Simulation summary

formula & symmetry & case & method & remark & result & experiment \\
\hline
ordered InP$_{0.5}$Sb$_{0.5}$ & R3m, No. 160 & - & optB88-vdW & - & calculated band gap 0.0 eV & - \\
defect chalcopyrite cadmium aluminum selenide & - & biaxially strained by +2.4% in the (001) plane & PBEsol & - & strain normal to the (001) plane -2.930 % & - \\
HfTlAlBi$_{2}$ & P$\bar{4}$m2, No. 115 & - & PBEsol & - & density of states within about 0.2 eV of the Fermi level 0.684 states/eV per atom & - \\
Ti2TaMoCo8 & P3m1 & - & EAM (force field) & - & lowest optical phonon at the zone centre (negative if imaginary) 54.35 cm⁻¹ & - \\
AuNiSnBi & P3m1, No. 156 & - & MACE-MPA-0 (machine-learned potential) & without LO-TO splitting & highest zone-center phonon frequency 176 cm-1 & - \\
Ga$_{2}$B$_{2}$N$_{3}$As & Pmm2, No. 25 & at a pressure of 6 GPa & HSE06@PBE & - & calculated smallest direct gap 1.999 eV & - \\
Al$_{7}$P$_{2}$As$_{5}$ & R3m, No. 160 & biaxially strained by -0.5% in the (0001) plane & LDA & doubtful & mean electron effective mass 0.36 m_e & - \\
LiAgTa$_{2}$O$_{6}$ & R3, No. 146 & biaxially strained by -1.5% in the (0001) plane & PBEsol & - & strain normal to the (0001) plane 1.248 % & - \\
Ge$_{11}$Sn & Cm, No. 8 & - & RPBE & doubtful: it includes the strain energy of another functional's geometry & formation energy 0.0 eV/atom & - \\
ZrVMn & Imma, No. 74 & - & r2SCAN+rVV10 & doubtful: it includes the strain energy of another functional's geometry & formation energy 0.0 eV/atom & - \\
Na$_{2}$PdC$_{2}$ & P$\bar{3}$m1, No. 164 & - & HSE06 & - & calculated band gap 1.5 eV & smallest direct gap 2.09 eV (powder, diffuse reflectance) \\
ordered Ge$_{0.5}$Sn$_{0.5}$Se$_{2}$ & - & nanosheet, at the lattice parameters of ZrSnSe$_{4}$ & PBEsol & - & calculated band gap 0.1 eV & - \\
wurtzite AlAs & P63mc & +2.4% biaxial strain in the (10-10) plane & GW (G0W0@PBE) & - & calculated smallest direct gap 2.158 eV & unstrained AlAs (zincblende, F-43m): smallest direct gap 3.03 eV (300 K, excitonic gap, high impurity content, photoluminescence) \\
Sc2AgSiN4 & P-6m2 & - & PBEsol & - & formation energy -0.9 eV/atom & - \\
Cd$_{2}$FeGeO$_{5}$ & P4/nmm, No. 129 & - & PBE+U & - & largest spin moment on one atom 3.730 μB & - \\
Sc$_{2}$In$_{3}$AlN$_{6}$ & Fmmm, No. 69 & Fmmm ordering, 67% unlike pairs & r²SCAN & - & density 6.479 g/cm³; mean distance to the nearest neighbour 2.191 Å; lattice constant a 6.423 Å; lattice constant b 9.037 Å; lattice constant c 19.27 Å & - \\